Computed values

We ran DFT (PBEsol) on neutral W on the Te site in a sheet of WSeTe (biaxial strain ε∥ = +1.2%, cell size 36 atoms, pure-element references) and found that its formation energy is 5.3 eV.

Measurements on SnSe2 (P-3m1) find an electron affinity of 5.18 eV (n-type). When an atomically thin sheet of 1T-SnSe2 (space group P-3m1, #164) (1-layer) is calculated with RPBE, the electron affinity is 5.0 eV.

When Ti3VSi4 (space group Pmmm, #47) is calculated with MACE-MPA-0 (machine-learned potential), the formation energy is -0.5 eV/atom.

We ran DFT (PBE) on the (010) facet of PbZnS2 (space group Cm, #8) (3.7-Å-thick slab) (remark: doubtful: it includes the strain energy of another functional's geometry) and found that its surface energy is 0.1 J/m2.

When Li4Cl3I (space group R-3m) is calculated with MACE-MPA-0 (machine-learned potential), the volume is 20 Å³/atom.

As measured, Zn2SnO4 (Fd-3m) has an ionisation energy of 7.94 eV. We ran HSE06@PBE on the (010) facet of Zn2SnO4 (space group Pbam, #55) (14.6-Å-thick slab) and found that its ionization potential is 7.6 eV.

We ran MACE-MPA-0 (machine-learned potential) on AlAg (space group P4/mmm) and found that its elastic Debye temperature is 189.9 K.

We ran DFT (PBEsol) on NbVO4 (space group F222, #22) (remark: doubtful: it includes the strain energy of another functional's geometry) and found that its energy of mixing from NbO2 and VO2 in the I41/amd structure is -22.52 meV/atom.

When the (001) facet of ReTe2 (space group Pa-3, #205) (13.1-Å-thick slab) is calculated with DFT (PBEsol), the surface energy is 0.7 J/m2.

Experiment gives Zr0.5Ti0.5O2 (orthorhombic, Pbcn) a density of 5.15 g/cm³ (theoretical density from unit cell). When ordered Zr0.5Ti0.5O2 (space group C2/m, #12) is calculated with DFT (PBEsol), the lattice constant a is 12.64 Å, the lattice constant b is 3.853 Å, the lattice constant c is 6.783 Å, the density is 4.256 g/cm³, the mean distance to the nearest neighbour is 1.908 Å and the β of the conventional cell is 106.4 °.

We ran PBE+rVV10L on the (100) facet of ordered W0.5Mo0.5N (space group Pnnm, #58) (4.9-Å-thick slab) and found that its calculated band gap is 0.0 eV.

When GaAlNP (space group Cm, #8) is calculated with PET-OMAD-S (machine-learned potential), the volume is 15 Å³/atom.

We ran DFT (PBE) on Bi substituting for Sn in CdSnF6 (space group R-3) (under +3% of biaxial strain in the (0001) plane, 1 in 4) and found that its lattice constant a is 5.812 Å, its lattice constant c is 14.70 Å, its mean distance from the doped site to its 6 nearest neighbours is 2.156 Å and its change in volume per atom is 1.556 %.

Experiment gives FeB (Pnma) a saturation moment per atom of 0.56 μB (extrapolated to 0 K). When FeB (space group I41/amd) is calculated with DFT (PBEsol), the magnetic moment is 0.7 μB/atom.

In experiments on CuCrS2 (R3m), the ordered moment is 2.37 μB (for Cr, by neutron diffraction). We ran DFT (PBE) on CuCrS2 (space group R3m, #160) and found that its largest spin moment on one atom is 3.037 μB.

When the (010) facet of VW3 (space group Cmmm, #65) (6.7-Å-thick slab) is calculated with r2SCAN+SOC, the density of states within about 0.2 eV of the Fermi level is 0.927 states/eV per atom.

When an atomically thin sheet of H2FeO2 is calculated with HSE03 (remark: doubtful: the result may owe much to the strain of another method's geometry), the calculated widest gap near the Fermi level is 1.252 eV and the calculated gap between filled and empty levels is 1.252 eV.

We ran PET-MAD-S 1.6 (machine-learned potential) on neutral Si on the C site in CSi7 (space group P-4m2, #115) (32-atom supercell, C-rich conditions) and found that its formation energy is -1.6 eV.

In experiments on BN (phase not stated), the density is 2.25 g/cm³ (300 K). When rock-salt BN is calculated with DFT (PBE), the lattice constant a is 3.503 Å, the density is 3.834 g/cm³, the mean distance to the nearest neighbour is 1.752 Å and the mean distance from N to its 6 nearest neighbours is 1.752 Å.

When a sheet of Hg2SiO4 (space group Fddd) (2 layers) is calculated with DFT (LDA), the calculated smallest direct gap is 2.793 eV.

Experimentally, bulk Al2O3 (α, R-3c) has a band gap of 8.7 eV (single crystal). When the (100) facet of theta-Al2O3 (17.4-Å-thick slab) is calculated with DFT (LDA), the calculated smallest direct gap is 4.320 eV.

When Sc2AlN3 (space group P2_1/m, #11) is calculated with DFT (PBE), the calculated band gap is 0.4 eV.

We ran DFT (PBE) on ordered Ba0.5Sr0.5 (space group Pm-3m, #221) and found that its volume is 59 Å³/atom.

We ran DFT (PBEsol) on the (11-20) facet of Cd3S2Se (space group P3m1, #156) (6.4-Å-thick slab) (remark: doubtful: it includes the strain energy of another functional's geometry) and found that its surface energy is 0.5 J/m2.